DFT results

Q: What does MACE-MPA-0 (machine-learned potential) give for orthorhombic Mg₅Ni₆Al (Immm, orthorhombic)?
A: The volume is 13.8 Å³/atom.

Task: estimate the SevenNet-0 (machine-learned potential) result for Lu3BiO6 (R-3).
Answer: volume 14.9 Å³/atom

Q: What does rev-vdW-DF2 give for Pb2In2S3Po2 (P-3m1)?
A: The volume is 28.3 Å³/atom.

Q: What does SG4 give for trigonal Sn₅Ge₁₀Pb (P3m1, trigonal)?
A: The volume is 27.3 Å³/atom.

Q: What does GAM give for MgTa2B6 (P6/mmm)?
A: The volume is 8.7 Å³/atom.

Q: What does LDA give for Ca3Ag3BiP2 (P-6)?
A: The volume is 20.6 Å³/atom.

Q: What does PBEsol give for triclinic Ta₄Nb₇ (P-1, triclinic) (under an applied pressure of 12 GPa)?
A: The volume is 16.6 Å³/atom.

Task: estimate the r2SCAN result for Sc5Pt4Li (P4/mmm) (-0.8% biaxial strain in the (001) plane).
Answer: volume 18.1 Å³/atom

Q: What does PET-OMAD-S (machine-learned potential) give for B8P6SbAs (Amm2) (-2.4% uniaxial strain along [001])?
A: The volume is 12.3 Å³/atom.

Task: estimate the PBEsol result for trigonal ordered MgS₀.₅Se₀.₅ (P3m1, trigonal).
Answer: volume 24.3 Å³/atom

Task: estimate the HSE06+D3 result for monoclinic C₄H₈N₂S₃ (P2₁, monoclinic) (under an applied pressure of 3 GPa).
Answer: volume 9.8 Å³/atom

Task: estimate the PBEsol result for HfNb2P (Cmcm) (at 15 GPa).
Answer: volume 15.8 Å³/atom

In the lab, C18H4F4N4S4 (P-1) at ambient pressure shows a volume of 12.15 Å³/atom (93 K, diffraction).
Q: What does HSE06+D3 give for triclinic C₁₈H₄F₄N₄S₄ (P-1, triclinic) (under an applied pressure of 3 GPa)?
A: The volume is 10.7 Å³/atom.

Experimentally, IrSn2 (Fm-3m) has a volume of 21.22 Å³/atom (diffraction).
Task: estimate the PBEsol result for tetragonal IrSn₂ (I4/mcm, tetragonal).
Answer: volume 19.5 Å³/atom

Task: estimate the r2SCAN result for monoclinic TlInSe (C2/m, monoclinic) (biaxially strained by +1.5% in the (001) plane).
Answer: volume 30.7 Å³/atom

Q: What does PBEsol give for triclinic MnAu₂Ag₆ (P-1, triclinic)?
A: The volume is 16.5 Å³/atom.